DFT results

trigonal Zn$_2$Co$_2$Ge (P$\bar{3}$m1) | hybrid DFT (HSE06) | average volume per atom: 13.3 Å^3/atom
orthorhombic ThTeF$_2$ (Pmmn), -0.8% uniaxial strain along [001] | DFT (PBEsol) | calculated minimum direct band gap: 1.241 eV
Al6P5As (P-4m2), +1.6% uniaxial strain along [001], other dimensions held | DFT (PBEsol) | elastic strain energy: 1.971 meV per atom | stress along the uniaxial loading direction (positive for tension): 1.957 GPa
cubic CuPdCa$_2$ (Fm$\bar{3}$m) | PET-OMat-S (machine-learned potential) | minimum optical phonon frequency ω$_{min}$ at the Γ point (imaginary modes negative): 62.64 cm^-1
trigonal Hg$_4$S$_3$Te (P3m1) | DFT (r2SCAN) (remark: without LO-TO splitting) | highest-frequency Γ mode without LO–TO splitting: 272 cm^-1
monoclinic Tl$_2$AsPF$_8$ (C2) | DFT (PBEsol) (remark: doubtful: two programs disagree under PBEsol) | reciprocal of the direction-averaged inverse hole effective mass: 8.133 m_e
Hf3TaNi2 (Fmm2) | HSEsol | calculated bandgap energy: 0.00 eV
MgTi2O4 (Fd-3m), -1% uniaxial strain along [001] | r²SCAN+rVV10 | N(E) within ~0.4 eV of E$_F$: 0.586 states/eV per atom
Y2C electride (R-3m) | DFT (LDA) | average volume per atom: 21.5 Å^3/atom [experiment: volume 22.71 Å³/atom (diffraction)]
tetragonal strontium thioaluminate (I422) | revTPSS (remark: doubtful) | reciprocal of the direction-averaged inverse hole effective mass: 1.355 m_e
tetragonal lead metatantalate (P4/mmm) | MACE-MPA-0 (machine-learned potential) | arithmetic mean of the Voigt and Reuss shear moduli: 83.39 GPa | Young's modulus (Voigt–Reuss–Hill average): 218.8 GPa | elastic stiffness coefficient c$_{11}$: 368.4 GPa | elastic stiffness coefficient c$_{12}$: 84.92 GPa | elastic stiffness coefficient c$_{13}$: 125.0 GPa | elastic stiffness coefficient c$_{33}$: 336.0 GPa
Cs2AgAs (Cmcm), +4.5% biaxial strain in the (001) plane, other dimensions held | hybrid DFT (HSE06) | calculated minimum direct band gap: 1.451 eV